First-principles data

1. Pd5Cd4Si in P4/mmm: DFT-PBEsol calculated density 10.53 g/cm^3, total DOS at the Fermi energy 0.29 per eV per atom
2. trigonal AuLi3N4 in P-3m1, no. 164: DFT-PBE calculated density 5.06 g/cm^3, energy relative to the most stable decomposition products -7 meV/atom, cohesive energy of the solid 3.89 eV/atom, total DOS at the Fermi energy 0.26 per eV per atom
3. CsIO3 in I-43m: r2SCAN+rVV10 mean atomic volume 19.7 Å3/atom [lab value: CsIO3 (R3m): volume 20.37 Å³/atom (296 K, diffraction)]
4. hexagonal Zr$_3$Nb$_2$Ge$_3$B in P6$_3$/mcm, No. 193: a learned potential, quasi-harmonic to first order, on a structure that the potential relaxed and DFT didn't average linear thermal expansion coefficient at room temperature (machine-learning potential) 6.9 ×10⁻⁶ K⁻¹, MLIP-predicted mean CLTE, 300 K to 1000 K 7.4 ×10⁻⁶ K⁻¹, mean Grüneisen constant at room temperature using a machine-learned force field 1.53, thermal pressure coefficient αK_T at room temperature (MLIP) 3.43 MPa/K, a-axis CTE at room temperature (MLIP) 6.5 ×10⁻⁶ K⁻¹, linear thermal expansivity parallel to b at room temperature (machine-learned force field) 6.5 ×10⁻⁶ K⁻¹
5. tetragonal K$_2$Pd(CN)$_4$ in I4$_1$/amd, No. 141: PBE0 magnetic moment per atom 0.00 μB per atom
6. cubic Li$_7$Tl in Fm-3m, No. 225: DFT-r2SCAN r2SCAN superconducting coherence length in the clean limit 833 nm, intrinsic London penetration depth calculated with r²SCAN 48 nm, λ⟨ω²⟩ (r2SCAN) 234 meV², α²F-weighted log-average phonon energy from r2SCAN 11.6 meV, thermodynamic critical field μ₀H_c(T = 0 K) 6 mT
7. monoclinic I3IrLaY2 in P2_1/m, no. 11: r2SCAN+rVV10, from the Fermi surface direction-averaged plasma frequency 1.29 eV
8. Ba2CuIrN2 in Pmmm: DFT-r2SCAN computed bandgap 0.00 eV
9. monoclinic Hg$_2$Mo$_4$Te$_3$Se$_5$ in Pm, No. 6: r2SCAN+rVV10 (remark: without LO-TO splitting) maximum zone-center phonon frequency (no LO-TO splitting) 335 cm⁻¹
10. orthorhombic BiMoSbO$_6$ in Pca2$_1$, No. 29: DFT-r2SCAN minimum principal piezoelectric strain coefficient for a field along the polar axis -18.5 pC/N, maximum thickness-shear electromechanical coupling coefficient k² 53.3 %, largest transverse piezoelectric stress coefficient e$_{31}$,f of a film clamped in plane 2.32 C/m², maximum energy harvesting figure of merit e$_{31}$,f²/ε 14.5 GPa
11. K2NiF4-type Ba$_2$PbO$_4$, temperature: 300, carriers: electrons, doping: 19: r2SCAN's bands with HSE06's correction to the gap (with spin-orbit coupling) computed band gap including spin-orbit coupling 2.53 eV [lab value: band gap 1.45 eV (powder, diffuse reflectance)]
12. hexagonal Pt$_3$Tl$_2$Pb in P6/mmm, No. 191: r2SCAN+rVV10 calculated density 15.21 g/cm^3, energy relative to the most stable decomposition products 128 meV/atom, cohesive energy of the solid 4.45 eV/atom, total DOS at the Fermi energy 0.51 per eV per atom
13. cubic Ba$_2$HgBi in Fm-3m, No. 225: r2SCAN+rVV10 formation enthalpy -0.90 eV/atom
14. monoclinic Na$_2$MgSnS$_4$ in P2/m, No. 10: DFT-HSE06 computed smallest direct band-gap energy E$_g$,dir 1.88 eV
15. orthorhombic RaBaCu$_4$As$_4$ in Cmmm, No. 65: DFT-r2SCAN width of the transparency window above the lowest plasmon 0.09 eV, hyperbolic window width ΔE 0.12 eV, CIE 1976 a,b chroma 6, L* colour parameter 57, colour coordinate a* 3, CIE 1976 colour parameter b* -5
16. hexagonal NaBeN in P6$_3$/mmc, No. 194: DFT-r2SCAN calculated density 2.54 g/cm^3, energy relative to the most stable decomposition products 77 meV/atom
17. monoclinic Bi$_2$Te$_2$S in C2/m, No. 12, temperature: 300: Boltzmann equation in PET-OMAD (on a structure that the potential relaxed and DFT didn't) direction-averaged lattice thermal conductivity at room temperature from the phonon BTE with a machine-learning interatomic potential 1.20 W/(m·K), phonon thermal conductivity in the direction of highest conductivity at room temperature from Boltzmann transport calculations with an ML potential 1.90 W/(m·K), κ$_L$ along the lowest-κ direction at room temperature (MLIP, BTE) 0.70 W/(m·K), κ$_L$ anisotropy (max/min) at room temperature from the phonon BTE with an ML potential 2.52, mean lattice contribution to the thermal conductivity at room temperature with all elements monoisotopic (Boltzmann equation, machine-learnt potential) 1.20 W/(m·K), mean relative phonon linewidth at room temperature (BTE, machine-learning potential) 2.4 %
18. BaRe2O8 in I4/m: DFT-r2SCAN mean atomic volume 23.2 Å3/atom
19. orthorhombic CrSbS$_3$ in Pnma, No. 62: DFT-HSE06 computed smallest direct band-gap energy E$_g$,dir 2.16 eV
20. ScZr2C in P63/mmc: DFT-r2SCAN formation enthalpy -0.52 eV/atom
21. orthorhombic BiCl$_2$F in Pnma, No. 62: r2SCAN+rVV10 highest zone-centre vibrational wavenumber excluding the longitudinal-optical (LO) shift 415 cm⁻¹, frequency of the most intense Raman mode in the 120–400 cm⁻¹ range 185 cm⁻¹, absolute Raman efficiency of the dominant line in the 120–400 cm⁻¹ window 690.1 10⁻⁹ per cm and steradian, total Raman efficiency S$_{tot}$ in the 120–400 cm⁻¹ window without LO lines 1845.1 10⁻⁹ per cm and steradian, integrated intensity of the strongest Raman peak between 120 and 400 cm⁻¹ relative to the whole spectrum 30 %
22. rhombohedral MgAl$_2$Se$_4$ in R-3m, No. 166: HSE06+D3 mean atomic volume 22.9 Å3/atom
23. trigonal Ti$_7$C$_3$O$_5$ in P3m1, No. 156: r2SCAN+rVV10 transport spin polarization (negative if minority spins dominate) -28 %, rms electron velocity at the Fermi level 3.11 10⁵ m/s, lowest plasma frequency ω$_p$ along any direction 0.21 eV, resistivity–mean free path product 15.0 10⁻¹⁶ Ω m², best-axis ρλ product 10.0 10⁻¹⁶ Ω m², highest Drude plasma frequency along any direction 4.30 eV
24. tetragonal CdZnGeS$_4$ in I-4, No. 82: AMSET (r2SCAN's bands fitted to HSE06's, with spin-orbit coupling) Seebeck coefficient calculated with AMSET at room temperature and a hole concentration of 10¹⁹ cm⁻³ 401 μV/K, intrinsic hole–polar-phonon scattering rate at room temperature 106.2 per ps, relative contribution of polar optical phonons to hole scattering in the pure crystal at room temperature 87 %
25. orthorhombic ZnGeAsP in I2$_1$2$_1$2$_1$, No. 24: DFT-r2SCAN calculated density 4.78 g/cm^3, energy relative to the most stable decomposition products 8 meV/atom
26. SnCl3F in P63/m: rev-vdW-DF2 calculated density 2.91 g/cm^3, energy relative to the most stable decomposition products 3 meV/atom
27. HfTiSeS5 in Pm: r2SCAN+rVV10 (remark: or more) largest principal effective mass of holes 50 m_0
28. epsilon-HfH$_2$ in I4/mmm, No. 139: DFT-r2SCAN magnetic moment per atom 0.00 μB per atom
29. orthorhombic Li$_2$Nb$_3$Si$_4$ in Amm2, No. 38: DFT-PBEsol magnetic moment per atom 0.00 μB per atom
30. orthorhombic La$_3$SbO$_6$ in Cmc2$_1$, No. 36: DFT-HSE06 formation enthalpy -2.95 eV/atom
31. Sm3TaO7 in Ama2: DFT-PBEsol (remark: 4f moments left out) magnetic moment per atom 0.00 μB per atom
32. tetragonal LiBaBi$_2$Br in P4/nmm, No. 129: r2SCAN+rVV10 energy relative to the most stable decomposition products 23 meV/atom, total DOS at the Fermi energy 0.36 per eV per atom